Calculated properties

Formula	Symmetry	Case	Method	Remark	Result	experiment
rhombohedral MoS2Se2W	R3m	at 2 GPa	GFN1-xTB (tight binding)	-	calculated band gap 1.0 eV	MoS2Se2W (alloy, P63/mmc): optical gap = 1.74 eV (nanostructure, UV-Vis absorbance)
GeSi3O8	C2/m	+1.5% biaxial strain in the (100) plane	PBE	-	electron effective mass 0.39 m_e	-
Li2Si2O5	Ccc2	+3% biaxial strain in the (001) plane	PET-MAD-S 1.6 (machine-learned potential)	-	energy relative to the unstrained cell 11.07 meV/atom; mean in-plane stress, positive in tension 5.062 GPa	-
Al2NP	P-6m2	-	PBE+D3	-	calculated band gap 0.4 eV	-
TiN	P63/mmc	-	PBE	without LO-TO splitting	highest zone-center phonon 692 cm-1	-
trigonal CaMg2Sb2	P-3m1	ε_biax = +2.4% in the (10-10) plane	PBEsol	-	lattice constant c 7.632 Å; density 3.849 g/cm³; mean distance to the nearest neighbour 2.917 Å; shortest distance from Ca to its first shell of neighbours 3.233 Å; longest distance from Ca to its first shell of neighbours 3.291 Å; strain normal to the (10-10) plane -1.519 %	unstrained CaMg2Sb2 (Al2CaSi2 type, P-3m1): density = 3.95 g/cm³ (direct density measurement); unstrained CaMg2Sb2 (P-3m1): a = 4.649, c = 7.561 Å (polycrystal, powder X-ray diffraction)
rhombohedral O3SiZn	R32	ε_biax = +1% in the (0001) plane	HSE06@PBE	-	calculated smallest direct gap 5.577 eV	-
CdZnSi2O6	R3	+1.5% biaxial strain in the (0001) plane	r2SCAN	-	electron effective mass 0.33 m_e	-
monoclinic MnTe2Zn	Cm	constrained to the CdMnTe2 lattice	PBE+U	-	largest spin moment on one atom 4.597 μB	-
trigonal AlLiO2	P3m1	-	PBE	-	lowest optical phonon at the zone centre (negative if imaginary) 172.1 cm⁻¹; mean electronic relative permittivity 3.075; long-wavelength refractive index (mean over directions) 1.754	AlLiO2 (phase not stated): refractive index = 1.606 (at 589 nm, along c)
Pb4S3Te	Cm	-	LDA	doubtful	calculated band gap 0.8 eV	-
tetragonal AsBaCa2P	P4mm	ε_biax = +0.8% in the (100) plane	PBE	-	volume 37 Å³/atom	-
orthorhombic CNTaW	Pmm2	-	LDA	-	density of states within about 0.2 eV of the Fermi level 0.087 states/eV per atom	-
tetragonal AuInO2	P4mm	constrained to the AuGaO2 lattice	PBE+D3(BJ)	-	density of states within about 0.2 eV of the Fermi level 0.667 states/eV per atom; mean Fermi velocity 2.137 10⁵ m/s	-
tetragonal BaBiNaO6Zr	P4/nmm	-1% strain applied along the [110] axis	r2SCAN	-	volume 14 Å³/atom	-
YSc2AlN4	Cm	-	PET-OMAD-S (machine-learned potential)	-	formation energy -1.7 eV/atom	-
SnTe	R-3m	on the lattice of GeTe	r2SCAN	doubtful	density of states within about 0.2 eV of the Fermi level 0.148 states/eV per atom	-
orthorhombic Al3In3N8Sc2	Cmm2	-	PBE	-	lowest optical phonon at the zone centre (negative if imaginary) 97.04 cm⁻¹; mean electronic relative permittivity 6.388; long-wavelength refractive index (mean over directions) 2.527	-
tetragonal KO2STa	P4/mmm	at 5 GPa	PBE	-	volume 16 Å³/atom	-
trigonal Cu2GaO4Sc	P-3m1	-	PBEsol	-	elastic constant C33 440.7 GPa; elastic constant C44 22.92 GPa	-
CuAu-ordered InGaSb2	P-4m2	-	LDA	-	elastic constant C44 32.89 GPa; Poisson's ratio (Hill average) 0.289; Vickers hardness (empirical estimate) 3.805 GPa; longitudinal speed of sound in a polycrystal 3.811 km/s; transverse speed of sound in a polycrystal 2.074 km/s; elastic Debye temperature 220.9 K	-
NbWMo2Se8	Imm2	+0.75% biaxial strain in the (010) plane	GFN1-xTB (tight binding)	-	density of states within about 0.4 eV of the Fermi level 0.328 states/eV per atom	-
cubic C	Fd-3m	-	PBE	-	calculated band gap 4.2 eV	band gap = 5.48 eV (diamond, 298 K)
B20 RuSi	-	(001) biaxial strain, ε∥ = +1.5%, ε⊥ = 0	PBE0	doubtful: the step to a band edge, which was taken from another method's bands, may not hold here	calculated smallest direct gap 1.406 eV	unstrained RuSi (P213): band gap = 0.26 eV (electrical transport)
trigonal HfN3TiV	P3m1	-	r2SCAN	-	formation energy -1.7 eV/atom	-
rhombohedral AsGaInP	R3m	ε_biax = -1.2% in the (0001) plane	LDA	-	volume 23 Å³/atom	-
rhombohedral Al2As7Ga2In3	R3m	ε_biax = -1% in the (0001) plane	PBEsol	-	lattice constant a 4.095 Å; lattice constant c 71.43 Å; density 5.101 g/cm³; mean distance to the nearest neighbour 2.491 Å; shortest distance from Ga to its first shell of neighbours 2.444 Å; longest distance from Ga to its first shell of neighbours 2.492 Å	-
rhombohedral C2CrTi	R-3m	-	LDA	-	density of states within about 0.2 eV of the Fermi level 0.482 states/eV per atom; mean Fermi velocity 2.871 10⁵ m/s	-
KBiSn2O6	P4/mmm	-	PBEsol	doubtful	hole mass (harmonic mean over directions) 1.573 m_e	-
orthorhombic BrFKRb	Pmmm	at 3 GPa	TPSS	-	calculated smallest direct gap 5.276 eV	-
tetragonal C2Fe5ScSn2	I4/mmm	-	PBE	not the ground state	spin polarisation near the Fermi level -14.59 %; largest spin moment on one atom 1.844 μB	-
HfO2	P42/nmc	+3% biaxial strain in the (001) plane, other dimensions held	PBEsol	-	energy relative to the unstrained cell 35.69 meV/atom; mean in-plane stress, positive in tension 17.03 GPa	-